Calculated properties

compound  space group  system  method  calculated band gap [eV]  experiment
trigonal ordered In0.5Ga0.5N  P3m1  at 6 GPa  PW91  0.5  In0.5Ga0.5N (alloy, wurtzite, P63mc): band gap 1.75 eV (film, 295 K, optical absorption)
cubic RbAgSe  F-43m  -  GW (G₀W₀@PBE)  0.9  -
Ti2WC3  I4/mmm  -  DFT (PBE)  0.0  -
hexagonal Nb4CN3  P-6m2  -  r2SCAN+D3(BJ)-ATM  0.0  -
tetragonal Ba3HfSn2O9  P4/mmm  -3% biaxial strain parallel to (001)  HSE06@PBE  3.5  -
monoclinic BeCd4Zn3Te8  Pm  -2% biaxial strain parallel to (100)  PBE0@PBE  2.7  -
ZrSi2O6  C2  -  DFT (PBEsol)  5.2  -
Al2PAs  F-43m  -  DFT (PBEsol)  1.3  -
rutile TiO2  P42/mnm  -2% biaxial strain parallel to (001)  GW (G₀W₀@PBE)  3.2  unstrained TiO2 (rutile, P42/mnm): band gap 3.0 eV
BAlN2  P-4m2  -1.5% biaxial strain in the (001) plane  DFT (PBEsol)  3.0  -
tetragonal Hf2ZrSiO8  P-4m2  -  DFT (PBE)  1.8  -
orthorhombic V2B3  Cmcm  -  DFT (PBEsol)  0.0  -
hexagonal Au6GaSi2  P-62m  -  DFT (PBEsol)  0.0  -
cubic CsI  Fm-3m  +3% biaxial strain parallel to (001)  GW (G₀W₀@PBE)  5.8  unstrained CsI (Pm-3m): band gap 6.2 eV
IrTe2  Pnnm  -  HSEsol  0.0  IrTe2 (C2/m): band gap 0 eV (a metal, no gap)
orthorhombic ordered Zr1.5Ti0.5N  Imma  Imm2-ordered  DFT (PBE)  0.0  -
scheelite SrWO4  I41/a  +3.6% axial strain along [001] at fixed cross-section  HSE06@PBE  6.2  -
tetragonal ordered Zr0.75Hf0.25O2  P4/mmm  at 6 GPa  DFT (PBE)  3.4  -
SnGe2SiO8  C2/m  -  HSE06@PBE  3.8  -
tetragonal BeSeO4  I-4  -  r2SCAN meta-GGA  5.2  -
hexagonal Co3Si  P63/mmc  FM state  DFT (PBEsol)  0.0  Co3Si (phase not stated): band gap 0 eV (metallic, no gap)
rhombohedral ScGaO3  R3c  -  HSE06 hybrid DFT  5.7  -
trigonal ordered Ga0.5Al0.5BN2  P3m1  -  revPBE  3.0  -
orthorhombic KScHf2O6  Amm2  -  r2SCAN meta-GGA  4.0  -